DFT results

When A15 V3Au (Pm-3n) is calculated with LDA, the average volume per atom is 13.6 Å³/atom. In the lab, V3Au (Pm-3m) shows a volume of 15.57 Å³/atom (diffraction).
We ran PET-MAD-S 1.6 (machine-learned potential) on HfZrCTe (P63mc) and found that its average volume per atom is 17.8 Å³/atom.
When ordered LiMg0.5Cd0.5 (Fm-3m) is calculated with HSE06, the average volume per atom is 18.7 Å³/atom.
We ran rMS-RPBEl on BaSrS2O6 (R-3) and found that its average volume per atom is 18.2 Å³/atom.
When YAgSeS (Cm) is calculated with HSE06, the average volume per atom is 24.9 Å³/atom.
When Ni2CuAl3 intermetallic (Cmmm) (under 20 GPa pressure) is calculated with EAM (force field), the average volume per atom is 11.8 Å³/atom.
When NaBO2 (sodium metaborate) (I-42d) is calculated with SCAN+rVV10, the average volume per atom is 8.3 Å³/atom. When NaBO2 (R-3c) is measured, the volume is 11.08 Å³/atom (diffraction).
When In4N3As (P3m1) is calculated with HISS, the average volume per atom is 17.7 Å³/atom.
When HfNi5Al4 (P4/mmm) is calculated with r2SCAN+rVV10, the average volume per atom is 12.4 Å³/atom.
We ran PBEsol on CsLiBr2 (P4/mmm) and found that its average volume per atom is 37.8 Å³/atom.
We ran PET-OMat-S (machine-learned potential) on CoNiAg intermetallic (I4mm) and found that its average volume per atom is 13.2 Å³/atom.
When Sc2FeRuIn2 intermetallic (Amm2) is calculated with SOGGA, the average volume per atom is 17.1 Å³/atom.
When Cs2OsZnC6N6 (Fm-3m) is calculated with MACE-MPA-0 (machine-learned potential), the average volume per atom is 19.6 Å³/atom.
We ran PET-OMAD-S (machine-learned potential) on Zr4BN3 (Pm-3m) and found that its average volume per atom is 12.3 Å³/atom.
When Ti4Fe intermetallic (I4/m) (-0.8% (001) biaxial strain) is calculated with BEEF-vdW, the average volume per atom is 15.2 Å³/atom.
We ran PBEsol on the chromium molybdenum vanadium nitride Cr2MoVN4 (P3m1) (+0.8% (0001) biaxial strain) and found that its average volume per atom is 8.6 Å³/atom.
When RbC2N2Br (C2/m) is calculated with PBEsol, the average volume per atom is 28.5 Å³/atom.
We ran r2SCAN+SOC on Ti6CN5 (P-3m1) and found that its average volume per atom is 9.6 Å³/atom.
When Hf2N2Se (P6_3/mmc) (-0.75% (0001) biaxial strain) is calculated with PBEsol, the average volume per atom is 14.5 Å³/atom.
We ran r2SCAN on antiperovskite La3InO and found that its average volume per atom is 26.3 Å³/atom.
When Al2Ge2Se3S (Fmm2) is calculated with PET-MAD-S 1.6 (machine-learned potential), the average volume per atom is 23.1 Å³/atom.
When the calcium bismuth antimonide Ca2BiSb2 (Immm) (+1.2% (100) biaxial strain) is calculated with PBEsol, the average volume per atom is 29.8 Å³/atom.
We ran HSE12s on the sodium erbium selenide NaErSe2 (R-3m) and found that its average volume per atom is 25.4 Å³/atom.
We ran MACE-MPA-0 (machine-learned potential) on ScV3Ru4 (P4/mmm) and found that its average volume per atom is 14.2 Å³/atom.